Formula; Symmetry; Case; Method; Remark; Result; lab value
tetragonal zinc hydride; No. 122; -; r²SCAN+rVV10; -; magnetic moment 0.00 μ_B/atom; -
trigonal Mo2Ta5Pd2N6; No. 156; -; r²SCAN+rVV10; -; magnetic moment 0.00 μ_B/atom; -
tetragonal BeMgSe2; No. 122; point defect V_Mg⁰; r²SCAN+rVV10; -; total magnetic moment change ΔM upon vacancy formation 0.00 μ_B; -
(3 3 1) cubic AlVOs2 surface; No. 225; -; DFT-r2SCAN; -; E_surf 3.49 J/m2; -
LuBi; P63/mmc; (10-10) surface; DFT-r2SCAN; on (10−10), next to Lu; "dissociation barrier of adsorbed NH3 (r2SCAN) 1.10 eV; NH3 dissociation TS energy (r2SCAN) -0.19 eV"; -
trigonal Al4ZrC4; No. 164; -; DFT-HSE06; -; "theoretical minimum direct energy gap 1.23 eV; theoretical energy gap including spin-orbit interaction 0.36 eV; crystallographic density Dx 3.88 g/cm3; energy above the convex hull of competing phases 23 meV/atom"; -
(2 1 1) cubic Ru2Ca2O7 surface; No. 227; -; r²SCAN+rVV10; may be polar; E_surf 1.69 J/m2; -
(1 0 0) monoclinic AlCoLa surface; No. 12; NSP calculation; DFT-r2SCAN; -; vacuum work function 3.13 eV; -
Zn2Sn3Ta2O13; P-1; -; DFT-r2SCAN; -; "shear modulus of elasticity 77 GPa; E-modulus 203 GPa"; -
monoclinic Sn4Ca12NaSbTe18; No. 8; -; DFT-HSE06; -; theoretical VBM–CBM gap 0.76 eV; -
monoclinic rubidium dichromate; No. 15; -; DFT-r2SCAN; -; atomic volume 17.7 Å3/atom; volume 17.69 Å³/atom (diffraction)
Ta8N13; Pm; -; DFT-r2SCAN; -; "crystallographic density Dx 9.95 g/cm3; energy above the convex hull of competing phases 32 meV/atom; cohesion energy 7.24 eV/atom; total DOS at the Fermi energy 0.07 per eV per atom"; -